First-principles data

AlVTe2O8 (P21/c); r2SCAN; E_coh: 4.93 eV per atom
rutile SnO2 (P42/mnm); PBEsol (remark: without LO-TO splitting); ω_max(Γ): 733 1/cm; vs experimental value: highest zone-centre phonon = 782 cm⁻¹ (rutile, single crystal, B2g)
PbSiO3 (P2/c, no. 13); MS2; formation enthalpy: -2.2 eV per atom; vs experimental value: formation enthalpy = -2.372 eV/atom (alamosite)
Sn2K2S5 (C2/c, no. 15); MS2; atomic volume: 27 Å³ per atom
phenakite-type BeLi2F4; vdW-DF2; formation enthalpy: -3.4 eV per atom; vs experimental value: formation enthalpy = -2272.7 kJ/mol, or -3.365 eV/atom (hexagonal, 298 K)
ReCl3 (R-3m); BLYP (remark: it relaxed far from the starting structure); formation enthalpy: -0.8 eV per atom; vs experimental value: formation enthalpy = -264 kJ/mol (298 K)
AlTa4C3 (P63/mmc, no. 194); PBE; polycrystalline shear modulus G: 149 GPa; orientation-averaged Young's modulus: 369 GPa; isotropic Poisson's ratio: 0.241; elastic tensor component C11: 454 GPa; elastic tensor component C12: 130 GPa; elastic tensor component C13: 139 GPa; vs experimental value: shear modulus = 132 GPa, Young's modulus = 324 GPa, Poisson's ratio = 0.23 (β)
half-Heusler ZnLiN; r²SCAN0; calculated smallest valence-to-conduction band separation at the same k-point: 2.93 eV; vs experimental value: band gap = 1.98 eV (photoacoustic spectroscopy)
Ni3B (Pnma, no. 62); HSE06; atomic volume: 9 Å³ per atom; vs experimental value: volume = 9.48 Å³/atom (293 K, diffraction)
rock-salt MnO (Fm-3m); r²SCAN+U, at 300 K with vibrations; atomic volume: 11 Å³ per atom; vs experimental value: volume = 10.99 Å³/atom (diffraction)
GaDy4SbS9 (Aea2, no. 41); B3LYP; a: 13.657 Å; unit-cell parameter b: 14.158 Å; lattice parameter c: 14.427 Å; vs experimental value: a = 13.476, b = 13.81, c = 14.011 Å (293 K, diffraction, on the paper's own axes)
delta-WC; revPBE+D3; incompressibility: 408 GPa; vs experimental value: bulk modulus = 384 GPa (WC-type (Bh), given as compressive modulus)
Co3Nb (P63mc, no. 186); revPBE; magnetization M: 0.7 Bohr magnetons per atom; vs experimental value: Co3Nb (C15, Fd-3m): saturation moment per atom = 0.128 μB
Ta2CoO6 (P42/mnm, no. 136); r²SCANh (remark: in its own antiferromagnetic order); magnetization M: 0.0 Bohr magnetons per atom
Ni2TiIn (Fm-3m); BEEF-vdW, with its ensemble's spread; formation enthalpy: -0.3 eV per atom; vs experimental value: formation enthalpy = -114 kJ/mol (298 K, direct reaction calorimetry)
chalcopyrite GaAgSe2; r²SCAN0; atomic volume: 25 Å³ per atom; vs experimental value: volume = 24.42 Å³/atom (diffraction)